DFT results

tetragonal Cd₃SnSe₄ [I-42m] was studied in DFT (r2SCAN), where its volume equals 31.0 Å³ per atom.
Within DFT-PBEsol, tetragonal Tl₂SrSnTe₄ [I-42m] is found to have a volume of 32.5 Å³ per atom.
Within GFN1-xTB (tight binding), rhombohedral InGa₃P₃As [R3m] is found to have a volume of 23.4 Å³ per atom.
Within DFT (r2SCAN), L21 TaCo₂Al (-1.5% uniaxial deformation along [110]) is found to have a volume of 12.9 Å³ per atom.
Within AM05, Al2VAsO8 [F-43m] is found to have a volume of 10.9 Å³ per atom.
Within SevenNet-l3i5 (machine-learned potential), monoclinic Mn₂BiS [C2/m] is found to have a volume of 17.9 Å³ per atom.
ZrVO4 [Pc] was studied in PET-OMat-S (machine-learned potential), where its volume equals 11.1 Å³ per atom.
tetragonal In₂Te₅ [I4/m] (biaxially strained by -3% in the (001) plane) was studied in DFT-PBEsol, where its volume equals 31.6 Å³ per atom. Experiment gives unstrained In2Te5 (C2/c) a volume of 35.19 Å³/atom (diffraction).
Cs2Li2SSe [P4mm] was studied in optB88-vdW, where its volume equals 27.2 Å³ per atom.
orthorhombic Sr₂TaNO₃ [Cmcm] (biaxially strained by -1.2% in the (010) plane) was studied in r²SCAN+rVV10, where its volume equals 14.4 Å³ per atom.
trigonal ScGe₂InSe₅ [P3m1] was studied in r²SCAN+rVV10, where its volume equals 24.6 Å³ per atom.
Within DFT (r2SCAN), Pt2LiB [P-3m1] is found to have a volume of 13.6 Å³ per atom.
orthorhombic Mo₂PtNi [Pmm2] was studied in DFT (r2SCAN), where its volume equals 14.1 Å³ per atom.
cubic CuZn₃Te₄ [P-43m] (biaxially strained by -1% in the (110) plane) was studied in MACE-MPA-0 (machine-learned potential), where its volume equals 29.0 Å³ per atom.
rhombohedral Li₄AgBr₅ [R3m] was studied in vdW-DF-C09, where its volume equals 26.2 Å³ per atom.
Within DFT (r2SCAN), triclinic Mg₃CdHg₂Se₂Te₄ [P1] is found to have a volume of 32.1 Å³ per atom.